1. radium lanthanum osmium oxide Ra2LaOsO6 (Fm-3m): r²SCAN (remark: not the ground state) atomic volume 16.3 Å³ per atom
2. H1 Te2 Y1 (P21/m): PET-OMAD-S+D3(BJ) (machine-learned potential) atomic volume 26.1 Å³ per atom
3. Nb2AlC (R3m): PET-OMat-S (machine-learned potential) atomic volume 14.8 Å³ per atom
4. titanium niobium silicide TiNb2Si6 (C222): PET-MAD-S 1.6 (machine-learned potential) atomic volume 14.3 Å³ per atom
5. Ge2 O6 Sc1 Ta1 (Amm2): r²SCAN atomic volume 13.4 Å³ per atom
6. alpha-ditantalum carbide, +0.8% (11-20) biaxial strain: r2SCAN+SOC atomic volume 13.9 Å³ per atom [experiment: unstrained Ta2C (P-3m1): volume = 13.77 Å³/atom (293 K, diffraction)]
7. strontium copper telluride SrCu2Te2 (P-3m1): HSE atomic volume 25.9 Å³ per atom
8. NiAs-type barium monoxide (P63/mmc), +2.4% uniaxial strain parallel to [1-100]: PBEsol+D3(BJ)+SOC atomic volume 19.4 Å³ per atom
9. B3 P2 Sb1 (P3m1): r²SCAN atomic volume 13.8 Å³ per atom
10. Ti3WPd2 intermetallic (Cmmm), at 4.5 GPa: PET-MAD-S 1.6 (machine-learned potential) atomic volume 15.2 Å³ per atom
11. CuPt-ordered GaP0.5As0.5 (R3m): LDA atomic volume 21.2 Å³ per atom
12. ordered Ta0.25Nb0.75Se2 (R3m): vdW-DF3-opt2 atomic volume 21.8 Å³ per atom
13. Al4P3As (R-3m): HSE atomic volume 16.5 Å³ per atom
14. NbWTe4 (P2/m): BEEF-vdW atomic volume 27.7 Å³ per atom
15. YCo2P2 (I4/mmm): r²SCAN atomic volume 13.8 Å³ per atom
16. silver cadmium gallium oxide AgCd2GaO4 (I-42m): r²SCAN atomic volume 14.8 Å³ per atom
17. Hg4 Mg1 Se1 Te4 (Imm2): SCAN+rVV10 atomic volume 32.4 Å³ per atom
18. LaAu2Zn2 intermetallic (I4/mmm), +0.5% uniaxial strain parallel to [001]: r2SCAN+SOC atomic volume 20.7 Å³ per atom
19. gallium orthoniobate (P21212): PET-OMAD-S (machine-learned potential) atomic volume 10.7 Å³ per atom [experiment: GaNbO4 (C2): volume = 12.59 Å³/atom (diffraction)]
20. 9R-zinc(II) sulfide (R3m): r²SCAN atomic volume 19.6 Å³ per atom [experiment: ZnS (16-layer polytype, P63mc): volume = 19.78 Å³/atom (diffraction)]
21. YNi2Al3 (P6/mmm): HSE atomic volume 15.7 Å³ per atom
22. gallium monosulfide (R-3m), -3% uniaxial strain parallel to [11-20]: rev-vdW-DF2 atomic volume 21.5 Å³ per atom [experiment: unstrained GaS (P63/mmc): volume = 21.57 Å³/atom (diffraction)]
23. ordered ScIn0.5Al0.5 (P4/mmm): r²SCAN atomic volume 20.8 Å³ per atom
24. V3Se2 (I4/mmm): LDA atomic volume 15.7 Å³ per atom